Simulation summary

HISS gives orthorhombic SrCuH3 (space group Cmc2_1, No. 36) (at 5 GPa) a calculated lowest direct band-gap energy E_dir of 2.595 eV.
B1WC gives B4PAsSb2 (space group Pmm2) (at 3 GPa) a calculated lowest direct band-gap energy E_dir of 1.055 eV.
HSE predicts that orthorhombic In3Ga2N5 (space group Imm2, No. 44) has a calculated lowest direct band-gap energy E_dir of 1.170 eV.
HSE predicts that cubic pyrochlore calcium pyrotantalate (-1.5% uniaxial strain along [111]) has a calculated lowest direct band-gap energy E_dir of 3.751 eV, a strain energy of 2.836 meV/atom and a tension-positive uniaxial stress of -4.431 GPa.
HSE06+D3(BJ) gives CdSbI (space group P21/m) a calculated lowest direct band-gap energy E_dir of 0.803 eV and a directionally averaged hole effective mass (harmonic mean) of 0.255 m_e.
HSE gives SrAg2S2 (space group I41/amd) (+2% uniaxial strain along [110]) a calculated lowest direct band-gap energy E_dir of 3.005 eV, a strain energy of 1.002 meV/atom and a tension-positive uniaxial stress of 0.657 GPa.
LAK gives PbBrI (space group R-3m) (at 2 GPa) a calculated lowest direct band-gap energy E_dir of 2.415 eV.
DD-r2SCANH predicts that orthorhombic strontium peroxide (space group Immm, No. 71) (at 7.5 GPa) has a calculated lowest direct band-gap energy E_dir of 6.209 eV.
HSE gives orthorhombic GaAl2N3 (space group Cmc2_1, No. 36) a calculated lowest direct band-gap energy E_dir of 4.802 eV. As measured, GaAl2N3 (alloy, P63mc) has a band gap of 4.87 eV (film, optical transmittance and reflectance).
DSH predicts that AuInTe2 (space group P1) (+1.6% biaxial strain in the (001) plane, other dimensions held) has a calculated lowest direct band-gap energy E_dir of 1.658 eV.
DD-r2SCANH predicts that orthorhombic InGa2AlAs4 (space group Amm2, No. 38) has a calculated lowest direct band-gap energy E_dir of 1.264 eV.
HSE predicts that Ge6SSeTe4 (space group P3m1) has a calculated lowest direct band-gap energy E_dir of 0.961 eV.
GGA-PBEsol predicts that monoclinic K2HgSiS2Se2 (space group C2, No. 5) has a calculated lowest direct band-gap energy E_dir of 1.447 eV.
PBE0 predicts that trigonal In6As5N (space group P31m, No. 157) has a calculated lowest direct band-gap energy E_dir of 0.634 eV.
PBEsol+D3(BJ) gives tetragonal Cs5AgCl4 (space group I4/mmm, No. 139) a calculated lowest direct band-gap energy E_dir of 1.222 eV.
HSE gives CaB2S4 (space group Cccm) a calculated lowest direct band-gap energy E_dir of 3.324 eV.